formula	symmetry	system	method	computed band gap [eV]	measured
MgGeAs2	I-42d	at 0.5 GPa	DD-PBE0	1.23	-
calcium orthogermanate	#40	-	SCAN	4.07	-
CuLa2NiSi4	#38	+2.4% biaxial strain in the (001) plane	GGA-PBEsol	0.00	-
AlHS	#1	-	HSE06+D3(BJ)	2.82	-
CdPb3S3Se	#47	-	HSE06	0.62	-
C26H18Se2	#2	at 1 GPa	HSE06+D3(BJ)	2.58	-
C10H16O5	#1	-	RS-DDH	9.19	-
Al2BaO6Pb	#148	-	rSCAN	3.22	-
L12 Ni3Sn	#221	+2.4% uniaxial strain along [001]	LAK	0.00	unstrained Ni3Sn (P63/mmc): band gap = 0 eV (metallic, no gap)
NaHf2Cl6	P-31m	-	SCAN	0.00	-
V5Al4	I4/mmm	-	MS-PBEl	0.00	-
Ag2Hg7	#162	-	rSCAN	0.00	-